Calculated properties

GGA-PBEsol run on hexagonal ZrSiC2 in P6_3mc finished: unit cell dimension a = 3.285 angstrom, unit-cell edge length c = 11.22 angstrom, volumetric mass density = 4.539 g/cm^3, average nearest-neighbor distance = 1.972 angstrom
HSE run on tetragonal Mn3PtN in P-4m2 finished: theoretical band gap = 0.00 eV
r2SCAN+D3(BJ)-ATM run on monoclinic B6N5P in Cm, (010)-plane biaxial strain: -2% finished: cell volume per atom = 6.5 Å³ per atom
r²SCAN run on tetragonal MnFe3 in P4/mmm finished: magnetic moment = 1.89 μB/atom
PBE+D3(BJ) run on orthorhombic tungsten ditelluride in Pmn2_1 finished: cell volume per atom = 24.7 Å³ per atom
BLYP run on rhombohedral B6AlSb7 in R3 finished: direction-averaged hole mass m_h (harmonic mean) = 0.198 m0
LDA run on tetragonal Zn2CdPbO4 in P4mm finished: theoretical band gap = 0.00 eV
GGA-PBEsol run on monoclinic ordered Mg0.5Zn0.5O in Cm, (010)-plane biaxial strain: +1% finished: unit cell dimension a = 17.03 angstrom, unit-cell edge length b = 3.233 angstrom, unit-cell edge length c = 5.211 angstrom, volumetric mass density = 4.226 g/cm^3, average nearest-neighbor distance = 1.974 angstrom, d_min(O–first shell) = 1.965 angstrom
MACE-MPA-0 (machine-learned potential) run on monoclinic Ta2NbCN2 in Pm (remark: without LO-TO splitting) finished: highest optical phonon frequency at Γ = 566 cm^-1
LDA run on tetragonal lithium tetraiodoaluminate in I4_1md (remark: doubtful: it includes the strain energy of another functional's geometry) finished: relative energy vs. P-4m2 ordering = -119.5 meV per atom
r²SCAN run on rhombohedral silicon carbide in R-3m finished: bulk modulus B_0 = 204 GPa; vs measured: SiC (phase not stated): bulk modulus = 230.2 GPa (Birch-Murnaghan fit to 68.4 GPa with K0' = 4, diamond anvil cell compression)
r²SCAN run on NaCl-type indium phosphide finished: formation enthalpy = -0.10 eV/atom; vs measured: InP (F-43m): formation enthalpy = -0.39 eV/atom (298 K, thermochemical tables)
GGA-PBE run on cubic SRO in Pm-3m, keeping the SrHfO3 lattice finished: theoretical band gap = 0.00 eV; vs measured: unstrained SrRuO3 (phase not stated): band gap = 0 eV (metallic, no gap)
GGA-PBEsol run on cubic V4GaS8 finished: near-Fermi-level density of states (DOS, window half-width ≈ 0.4 eV) = 0.537 states/eV per atom, spin polarization near the Fermi level = 4.63 %, maximum atom-resolved spin moment = 1.021 μB; vs measured: V4GaS8 (rhombohedral lacunar spinel, R3m): ordered moment = 0.22 μB (for V, 1.5 K, powder neutron diffraction)
GGA-PBE run on cubic cesium hexachlorogermanate in Fm-3m finished: formation enthalpy = -1.44 eV/atom; vs measured: formation enthalpy = -1451 kJ/mol (single crystal, 298 K)
LDA run on GaAlSb2 in P3m1, -3% biaxial strain in the (11-20) plane finished: elastic strain energy = 19.08 meV per atom, average in-plane stress (tensile positive) = -3.632 GPa
GGA-PBE run on orthorhombic FeCoPdNi in Pmmm finished: cell volume per atom = 12.3 Å³ per atom
rev-vdW-DF2 run on hexagonal WReSe4 in P-6m2, pressurized to 6 GPa finished: cell volume per atom = 18.5 Å³ per atom
PBEsol+D3(BJ) run on monoclinic CsCuH4SO5 in Cm (remark: doubtful: it includes the strain energy of another functional's geometry) finished: formation enthalpy = -1.23 eV/atom
LDA run on monoclinic Zr2WTiSi4 in Pm, uniaxial [100] strain of -1.6% finished: cell volume per atom = 15.2 Å³ per atom
r²SCAN run on hexagonal antimony in P6_3/mmc finished: near-Fermi-level density of states (DOS, window half-width ≈ 0.2 eV) = 0.642 states/eV per atom, Fermi-surface average of v_F = 11.46 10⁵ m/s
SCAN run on trigonal Ge2Si5C5 in P3m1 finished: near-Fermi-level density of states (DOS, window half-width ≈ 0.4 eV) = 0.201 states/eV per atom
GGA-PBE run on Mn5Si3-type pentaniobium trisilicide finished: cell volume per atom = 16.4 Å³ per atom; vs measured: Nb5Si3 (I4/mcm): volume = 16.03 Å³/atom (diffraction)
GGA-PBE run on orthorhombic strontium hafnate in Imma, (001)-plane biaxial strain: -1.5% finished: unit cell dimension a = 5.758 angstrom, unit-cell edge length b = 8.086 angstrom, unit-cell edge length c = 5.909 angstrom, volumetric mass density = 7.584 g/cm^3, average nearest-neighbor distance = 2.172 angstrom, d_min(O–first shell) = 2.079 angstrom; vs measured: unstrained SrHfO3 (perovskite): density = 7.74 g/cm³ (from unit-cell volume)
GGA-PBEsol run on orthorhombic Tl3NbS2Se2 in Fmm2, (001) biaxial strain, ε_∥ = -3.6%, ε_⊥ = 0 finished: average in-plane stress (tensile positive) = -2.802 GPa
Stillinger-Weber (force field) run on trigonal ordered Cd0.5Hg0.5Se in P3m1, (0001)-plane biaxial strain: +1% finished: cell volume per atom = 28.3 Å³ per atom
PET-OMat-S (machine-learned potential) run on tetragonal ordered Nb0.5Ta0.5Si in P4/mmm, keeping the HfTaSi2 lattice finished: Voigt–Reuss–Hill shear modulus = 43.09 GPa, VRH-averaged elastic modulus E = 116.6 GPa, elastic stiffness coefficient c11 = 182.7 GPa, elastic stiffness coefficient c12 = 149.1 GPa, elastic stiffness coefficient c13 = 59.19 GPa, elastic stiffness coefficient c33 = 283.9 GPa
GGA-PBE run on rhombohedral Nb5Al2C3 in R-3m finished: formation enthalpy = -0.59 eV/atom
PBE+D3(BJ) run on trigonal VHfTaTe6 in P3m1 finished: cell volume per atom = 25.8 Å³ per atom
GGA-PBEsol run on orthorhombic ordered Mg0.4Zn0.6O in Imm2, uniaxial [100] strain of -4.5% (remark: doubtful) finished: direction-averaged hole mass m_h (harmonic mean) = 0.781 m0
HSEsol run on trigonal Al2InN3 in P-3m1 finished: theoretical band gap = 3.79 eV
LDA run on LiPSe2 in Cc, on the lattice of LiAsSe2 (remark: doubtful) finished: conduction-band effective mass = 0.37 m0